DFT results

crystal & space group & case & method & remark & result & observed \\
\hline
Ag1 Cr1 Ni2 & No. 22 & - & PBEsol+DMFT & - & long-time d-shell moment in the paramagnet (maximum over sites) 3.809 μB; max. instantaneous d moment 3.994 μB & - \\
Bi1 Cu3 O4 & No. 121 & - & r2SCAN & - & magnetic moment per atom 0.12 μ_B/atom & - \\
D019 Fe$_{3}$Ga & - & (0001) in-plane biaxial strain of -1% & r2SCAN & - & spin polarization ratio near the Fermi energy -36.34 %; maximum site-projected spin moment 2.496 μB & unstrained Fe3Ga (Fm-3m): ordered moment 1.7 μB (for Fe) \\
2H-WSSe & - & - & optB88-vdW & doubtful: it includes the strain energy of another functional's geometry & heat of formation -0.78 eV/atom & - \\
Hg1 Pb1 S1 Se1 & No. 10 & - & PET-OMAD-S (machine-learned potential) & - & mean atomic volume 24.2 Å³ per atom & - \\
Ge7 Si1 & No. 215 & - & r2SCAN & - & lattice constant a 5.642 Å; density 4.961 g/cm3; average nearest-neighbor distance 2.429 Å & - \\
Nb3 Si2 Sn2 V1 & No. 187 & - & PBEsol & without LO-TO splitting & top zone-centre optical mode 432 cm^-1 & - \\
Au9 Bi2 In3 Sb1 & No. 146 & - & LDA & - & electronic density of states near the Fermi level (within about 0.4 eV) 0.337 states/eV per atom & - \\
KLaSe2 & R-3m & - & GW (G0W0@r2SCAN) & - & calculated VBM–CBM gap 3.52 eV & - \\
Lu2 Ni2 Zn1 & No. 71 & under uniaxial strain of -3% in the [100] direction & HSE06 & - & electronic density of states near the Fermi level (within about 0.2 eV) 0.487 states/eV per atom; energy relative to the unstrained structure 5.015 meV/atom; σ (uniaxial, tension positive) -2.986 GPa & - \\
In2Al4N3As3 & Cm & - & PBEsol & - & heat of formation -0.45 eV/atom & - \\
RbKHgSb & P-6m2 & - & r2SCAN & - & heat of formation -0.36 eV/atom & - \\